r²SCAN+rVV10 gives Bi4InTe7 (space group P-3m1, No. 164) a calculated energy gap of 0.0 eV.
derived from DFT (r²SCAN) gives rocksalt YN (space group Fm-3m, No. 225) an Eg (r2SCAN starting point of G0W0) of 0.57 eV.
DFT (r2SCAN) predicts that Zn2GeS4 (space group I-42m) has a calculated energy gap of 3.0 eV.
DFT (r2SCAN) predicts that MnRuAs (space group P-62m, No. 189) has a shear modulus of 74 GPa and a modulus of elasticity of 195 GPa.
RPBE gives SrRh6As4 (space group P-6m2) (compare: mixture) a GGA-RPBE atomic volume of 16.50 Å3/atom and a ΔEf (RPBE) of -0.563 eV per atom. When it is measured, the volume is 15.66 Å³/atom (diffraction).
DFT (r2SCAN) predicts that TlPaO3 (space group Pm-3m) has a calculated energy gap of 3.0 eV.
DFT (r2SCAN) predicts that the (001) BaSiO3 surface (space group P-1, No. 2) has an E_vac − E_VBM of 5.3 eV.
DFT (r2SCAN) gives the (301) Pt8In surface (space group I4/mmm, No. 139) a surface formation energy of 1.6 J/m^2.
hybrid DFT (HSE06) gives SeS7 (space group P-1) a calculated energy gap of 2.7 eV.
hybrid DFT (HSE06) predicts that TiO(SO4)·H2O (space group P2_12_12_1, No. 19) has a calculated minimum direct band gap of 4.26 eV.
DFT (r2SCAN) predicts that the (213) scheelite-type KIO4 surface (remark: may be polar) has a surface formation energy of 0.4 J/m^2.
DFT (r2SCAN) gives VTe5 (space group Cmcm) a largest local moment of 1.65 Bohr magnetons, a saturation magnetisation μ_0M_s of 0.00 T, a Fermi-level spin polarization magnitude of 0.00 % and an energy advantage of parallel spin alignment over the best alternative arrangement of -11 meV per magnetic atom.
DFT (r2SCAN) gives the (103) SmRh2Ge2 surface (space group I4/mmm, No. 139) a surface formation energy of 1.3 J/m^2.
DFT (r2SCAN) gives the (301) BaNi8As4 surface (space group I4/m, No. 87) (non-spin-polarized) a surface formation energy of 1.1 J/m^2.
AFQMC on cohesion (against r²SCAN) gives corundum-type In2S3 an AFQMC correction to E_coh of 0.11 eV per atom.
DFT (r2SCAN) gives barium monoferrite (BaFe2S4) (space group I4/m) a formation energy of -1.2 eV per atom.
an optimally tuned hybrid (PBE-based) gives Ag3PSe4 (space group Pmn2_1, No. 31) a short-range HFX fraction αSR (tuned) of 28.7 % and a spread Ω of the Wannier function used in the optimal tuning of 4.29 Å².
DFT (r2SCAN) gives NiSbO4 (space group I4_1md, No. 109) a largest local moment of 1.02 Bohr magnetons, a saturation magnetisation μ_0M_s of 0.18 T, a Fermi-level spin polarization magnitude of 100 % and an energy advantage of parallel spin alignment over the best alternative arrangement of 48 meV per magnetic atom.
diffusion Monte Carlo on cohesion (with LDA's fixed nodes) gives Ba2Sr(CO3)3 (space group P63mc) an E_coh (DMC) of 5.94 eV per atom.
derived from the RPA on the volume (on r²SCAN's orbitals) predicts that Th2RuSi3 (space group Imm2, No. 44) has a thorium density in the compound from the random-phase approximation of 6.30 g/cm^3.
a fit to the RPA's screening (on r²SCAN's bands) predicts that CaGa2O4 (space group C2, No. 5) has a range-separation parameter μ of 1.37 Å⁻¹.
AMSET (on r²SCAN's bands) gives CuZn2InSe4 (space group I-42m) (light: 638, lifetime: 1, gap: HSE06, bands: semilocal, hole mobility: 5.7) (remark: with an input set by hand) an electron mobility (μe) of the cell's absorber of 983.6 cm²/(V s).
r²SCAN+rVV10 gives SiNF (space group Pmn2_1, No. 31) a cell volume per atom of 11 Å3/atom.
r²SCAN+DMFT at 600 K with a fixed double counting, paramagnetic gives Mn3C (space group Pnma, No. 62) an energy gap from paramagnetic DMFT of 0.0 eV, a largest DMFT instantaneous on-site magnetic moment (z component) of 2.43 Bohr magnetons and a largest dynamically screened local magnetic moment along a single axis in the paramagnetic phase (DMFT) of 1.32 Bohr magnetons.
DFT (r2SCAN) gives Gd2CuO4 (space group I4/mmm, No. 139) a cell volume per atom of 13 Å3/atom. As measured, Gd2CuO4 (I4/mmm) has a volume of 12.75 Å³/atom (diffraction).
hybrid DFT (HSE06) predicts that ThOTe (space group P4/nmm) has a calculated minimum direct band gap of 1.42 eV and a calculated energy gap including spin-orbit interaction of 1.06 eV. As measured, ThOTe (P4/nmm) has an optical gap of 1.45 eV (at an unstated temperature, by optical absorption, on a single crystal).
DFT (r2SCAN) gives LaCuAl3 (space group I4mm, No. 107) a cell volume per atom of 20 Å3/atom.
DFT (r2SCAN) gives the (10-12) HfPdAs surface (space group P-62m, No. 189) an electron work function of 4.4 eV.
DFT (r2SCAN) gives CoZnGa (space group P4/nmm, No. 129) a formation energy of 0.0 eV per atom.
DFT (r2SCAN) gives Fe5Al8 (space group I-43m) a net magnetic moment μ of 0.0 Bohr magnetons per atom.
the RPA on a reaction (on r²SCAN's orbitals, with some energies from r²SCAN) predicts that MgSn2O5 (space group Cmcm, No. 63) (remark: from its rivals) has a RPA average voltage vs. Li down to 1.5 V of 2.00 V.
DFT (r2SCAN) predicts that the (02-21) surface of V3Ru4Si (space group R-3m) has a surface formation energy of 2.7 J/m^2.